{"compound": "C1 N4 Si2", "space_group": "C2", "method": "r2SCAN+rVV10", "volume [Å³ per atom]": 13}
{"compound": "Al1 F5 Mn1 O1", "space_group": "Pc", "method": "r2SCAN+U", "volume [Å³ per atom]": 11}
{"compound": "LuSiSe3", "space_group": "R-3", "method": "r2SCAN+rVV10", "volume [Å³ per atom]": 26}
{"compound": "sodium lanthanum titanate (NaLaTi2O6)", "space_group": "Pmma", "method": "PBE", "volume [Å³ per atom]": 12}
{"compound": "Ag2 Ca1 Zn2", "space_group": "I4/mmm", "method": "r2SCAN", "volume [Å³ per atom]": 20}
{"compound": "BiTaO4", "space_group": "Pnna", "method": "r2SCAN", "volume [Å³ per atom]": 14, "measured": "volume = 13.72 Å³/atom (diffraction)"}
{"compound": "Be4 N4 Si1", "space_group": "Pmm2", "method": "r2SCAN", "volume [Å³ per atom]": 7}
{"compound": "sodium hexabromoplatinate (Na2PtBr6)", "space_group": "Fm-3m", "method": "r2SCAN+rVV10", "volume [Å³ per atom]": 29}
{"compound": "As3 Cd3 La1", "space_group": "P63/mmc", "method": "r2SCAN", "volume [Å³ per atom]": 27}
{"compound": "Au1 Rb1 Se1", "space_group": "Cmme", "method": "r2SCAN+rVV10", "volume [Å³ per atom]": 30, "measured": "Au1 Rb1 Se1 (Cmcm): volume = 31.76 Å³/atom (diffraction)"}
{"compound": "ordered Be3As0.5P1.5", "space_group": "C2", "method": "r2SCAN", "volume [Å³ per atom]": 14}
{"compound": "Al1 O6 Sb1 Si1", "space_group": "P312", "method": "r2SCAN", "volume [Å³ per atom]": 9}